Formula & Space group & Case & Method & Remark & Result & expt. \\
\hline
IrPt4Al7 & No. 10 & - & r2SCAN meta-GGA & - & electronic DOS in a window of about ±0.4 eV centered on the Fermi energy 0.288 states/eV per atom & - \\
Sn2SiGe3 & Cm & +0.5% uniaxial strain along [010] & MS2 & - & electronic DOS in a window of about ±0.4 eV centered on the Fermi energy 0.085 states/eV per atom & - \\
Sc5Sn3 & P63/mcm & on the lattice of Ti5Sn3 & LDA (VWN) & - & electronic DOS in a window of about ±0.4 eV centered on the Fermi energy 0.773 states/eV per atom & - \\
MnFe2Ni3 & No. 12 & - & DFT-LDA & - & electronic DOS in a window of about ±0.4 eV centered on the Fermi energy 1.286 states/eV per atom; degree of spin polarisation around EF 14.54 %; largest single-site spin moment (m_max) 2.154 μ_B & - \\
W2Re2SSe7 & No. 6 & +2.4% uniaxial strain along [100] & rVV10 & - & electronic DOS in a window of about ±0.4 eV centered on the Fermi energy 0.389 states/eV per atom; energy relative to the unstrained structure 4.160 meV/atom; σ (uniaxial, tension positive) 2.712 GPa & - \\
Sn4SeTe7 & No. 156 & - & DFT-LDA & - & electronic DOS in a window of about ±0.4 eV centered on the Fermi energy 0.513 states/eV per atom & - \\
Mn5Ga3Al2 & C2/m & no spin & DFT (PBE) & - & electronic DOS in a window of about ±0.4 eV centered on the Fermi energy 1.784 states/eV per atom; energy relative to the FM-initialized state 487.0 meV per Mn atom & - \\
V6AlSiC4 & P-6m2 & - & r2SCAN meta-GGA & - & electronic DOS in a window of about ±0.4 eV centered on the Fermi energy 0.553 states/eV per atom & - \\
Al3V3N8 & No. 174 & +2.25% shear strain between [1-100] and [0001] & AM05 & doubtful & electronic DOS in a window of about ±0.4 eV centered on the Fermi energy 0.164 states/eV per atom & - \\
NbMoN2 & No. 174 & -1.5% uniaxial strain along [11-20] & DFT (PBEsol) & - & electronic DOS in a window of about ±0.4 eV centered on the Fermi energy 0.523 states/eV per atom; energy relative to the unstrained structure 1.978 meV/atom; σ (uniaxial, tension positive) -3.629 GPa & - \\
pyrite-type PdS2 & Pa-3 & - & DFT-LDA & - & electronic DOS in a window of about ±0.4 eV centered on the Fermi energy 0.551 states/eV per atom; modulus of rigidity (Hill average) 25.50 GPa; modulus of elasticity (Hill average) 71.71 GPa; second-order elastic constant C11 147.2 GPa; second-order elastic constant C12 116.9 GPa; second-order elastic constant C44 36.12 GPa & - \\
FeGe2 & Fmmm & at 20 GPa & r2SCAN+rVV10 & - & electronic DOS in a window of about ±0.4 eV centered on the Fermi energy 0.274 states/eV per atom; largest single-site spin moment (m_max) 1.516 μ_B & FeGe2 (I4/mcm) at ambient pressure: ordered moment 1.2 μB (for Fe) \\
chromite (FeCr2O4) & - & -2% biaxial strain in the (001) plane & r2SCAN+rVV10 & doubtful & electronic DOS in a window of about ±0.4 eV centered on the Fermi energy 0.383 states/eV per atom; degree of spin polarisation around EF 97.83 % & - \\
Sc4Mn7Al & No. 164 & - & DFT-LDA & - & electronic DOS in a window of about ±0.4 eV centered on the Fermi energy 1.135 states/eV per atom & - \\
CuNi2O3 & No. 12 & -2.4% uniaxial strain along [001], other dimensions held & DFT (PBEsol) & - & electronic DOS in a window of about ±0.4 eV centered on the Fermi energy 0.470 states/eV per atom; degree of spin polarisation around EF -9.33 %; largest single-site spin moment (m_max) 1.194 μ_B; energy relative to the unstrained structure 4.708 meV/atom; σ (uniaxial, tension positive) -6.673 GPa & - \\
TiMo2ReS8 & No. 156 & +1% biaxial strain in the (0001) plane & PBE+D3(BJ) & doubtful & electronic DOS in a window of about ±0.4 eV centered on the Fermi energy 0.293 states/eV per atom; degree of spin polarisation around EF 18.03 % & - \\
HfTiTa2Si8 & Pm & - & r2SCAN meta-GGA & - & electronic DOS in a window of about ±0.4 eV centered on the Fermi energy 0.382 states/eV per atom & - \\
ZrTaNbN3 & No. 15 & -0.5% uniaxial strain along [001] & DFT (PBE) & - & electronic DOS in a window of about ±0.4 eV centered on the Fermi energy 0.346 states/eV per atom; energy relative to the unstrained structure 0.293 meV/atom; σ (uniaxial, tension positive) -1.585 GPa & - \\
TiVSi4 & P2/c & +2% uniaxial strain along [100], other dimensions held & DFT-LDA & - & electronic DOS in a window of about ±0.4 eV centered on the Fermi energy 0.389 states/eV per atom; energy relative to the unstrained structure 4.696 meV/atom; σ (uniaxial, tension positive) 5.961 GPa & - \\
GeWO5 & No. 51 & - & DFT (PBE) & doubtful & electronic DOS in a window of about ±0.4 eV centered on the Fermi energy 0.160 states/eV per atom & - \\
B7N4P3 & R3m & - & DFT (PBEsol) & - & electronic DOS in a window of about ±0.4 eV centered on the Fermi energy 0.045 states/eV per atom & - \\
NiCo2B & No. 62 & +2.25% biaxial strain in the (001) plane & optB88-vdW & - & electronic DOS in a window of about ±0.4 eV centered on the Fermi energy 1.046 states/eV per atom; degree of spin polarisation around EF -50.70 %; largest single-site spin moment (m_max) 1.103 μ_B & - \\
Hf3Mo3C2N4 & P-3m1 & at 5 GPa & r2SCAN meta-GGA & - & electronic DOS in a window of about ±0.4 eV centered on the Fermi energy 0.411 states/eV per atom & - \\
HfZr6VN8 & No. 10 & - & r2SCAN meta-GGA & - & electronic DOS in a window of about ±0.4 eV centered on the Fermi energy 0.285 states/eV per atom; degree of spin polarisation around EF 1.57 %; largest single-site spin moment (m_max) 2.049 μ_B & - \\
Mo3ReS5Se3 & No. 156 & - & DFT-LDA & - & electronic DOS in a window of about ±0.4 eV centered on the Fermi energy 0.255 states/eV per atom; largest single-site spin moment (m_max) 0.000 μ_B & - \\
W3SnSSe7 & No. 156 & - & PBE+D3(BJ) & - & electronic DOS in a window of about ±0.4 eV centered on the Fermi energy 0.172 states/eV per atom & - \\
ZrVSe4 & No. 7 & - & DFT (PBEsol) & - & electronic DOS in a window of about ±0.4 eV centered on the Fermi energy 0.376 states/eV per atom; degree of spin polarisation around EF 71.57 %; largest single-site spin moment (m_max) 1.214 μ_B & - \\
MgHgTe2 & No. 227 & - & PBEsol+D3(BJ) & - & electronic DOS in a window of about ±0.4 eV centered on the Fermi energy 0.473 states/eV per atom & - \\
WV3O8 & Pmmm & - & DFT (PBE) & - & electronic DOS in a window of about ±0.4 eV centered on the Fermi energy 0.512 states/eV per atom; degree of spin polarisation around EF 72.10 %; largest single-site spin moment (m_max) 1.553 μ_B & - \\
L10 PtFe & P4/mmm & at 1.5 GPa & r2SCAN meta-GGA & - & electronic DOS in a window of about ±0.4 eV centered on the Fermi energy 0.690 states/eV per atom; largest single-site spin moment (m_max) 3.240 μ_B & PtFe (P4/mmm): ordered moment 2.8 μB (for Fe, by neutron diffraction, on a bulk sample) \\
Re2SSe3 & No. 187 & - & DFT-LDA & - & electronic DOS in a window of about ±0.4 eV centered on the Fermi energy 0.678 states/eV per atom & - \\
AuNiSn2 & No. 146 & - & DFT (PBEsol) & - & electronic DOS in a window of about ±0.4 eV centered on the Fermi energy 0.484 states/eV per atom & - \\